Simulation summary

Q: What does DFT-LDA give for ordered HgS$_{0.5}$Te$_{0.5}$ in P$\bar{4}$m2 (+2% isotropic strain within the (001) plane)?
A: The mean atomic volume is 29.3 Å³/atom.

Q: What does MS0 give for Al$_{2}$GaN$_{4}$Sc in P4mm (P = 2 GPa)?
A: The mean atomic volume is 9.4 Å³/atom.

Task: estimate the r2SCAN meta-GGA result for TaNb2CN2 in Amm2.
Answer: mean atomic volume 11.0 Å³/atom

Q: What does optB88-vdW give for Rh$_{3}$V in Pm$\bar{3}$m (ε_[001] = -1.2%, uniaxial)?
A: The mean atomic volume is 13.6 Å³/atom.
Measurements on unstrained Rh3V (Pm-3m) find a volume of 13.55 Å³/atom (diffraction).

Task: estimate the DFT (PBEsol) result for HfPTi in P$\bar{6}$2m.
Answer: mean atomic volume 15.6 Å³/atom

Q: What does HSE06 hybrid DFT give for ScSi$_{2}$ in Cmcm?
A: The mean atomic volume is 16.6 Å³/atom.
Experimentally, ScSi2 (P6/mmm) has a volume of 14.97 Å³/atom (diffraction).

Q: What does SG4 give for tetragonal zircon BiO$_{4}$V?
A: The mean atomic volume is 14.3 Å³/atom.
Experimentally, it has a volume of 14.63 Å³/atom (diffraction).

Q: What does AM05 give for cubic CdSe in F$\bar{4}$3m?
A: The mean atomic volume is 28.7 Å³/atom.
Experiment gives CdSe (P63mc) a volume of 28.05 Å³/atom (diffraction).

Q: What does r2SCAN meta-GGA give for Rb3CuI2 in Immm (+1% biaxial strain in the (001) plane)?
A: The mean atomic volume is 49.4 Å³/atom.

Q: What does PET-OMat-S (machine-learned potential) give for MgO$_{3}$Pd in R$\bar{3}$?
A: The mean atomic volume is 10.8 Å³/atom.

Task: estimate the mBEEF result for AuInSb$_{2}$ in Pmm2.
Answer: mean atomic volume 24.5 Å³/atom

Task: estimate the r2SCAN meta-GGA result for AuLiSrZr in F$\bar{4}$3m.
Answer: mean atomic volume 23.6 Å³/atom

Task: estimate the r2SCAN meta-GGA result for AlAsInSb in P222$_{1}$.
Answer: mean atomic volume 28.7 Å³/atom

Q: What does HSE06+D3(BJ) give for Si$_{2}$Y$_{3}$ in R$\bar{3}$m?
A: The mean atomic volume is 28.0 Å³/atom.

Q: What does r2SCAN+D3(BJ) give for CdAsSe3 in R-3?
A: The mean atomic volume is 25.7 Å³/atom.

Q: What does SevenNet-0 (machine-learned potential) give for Ge$_{3}$IrLa in I4mm?
A: The mean atomic volume is 20.4 Å³/atom.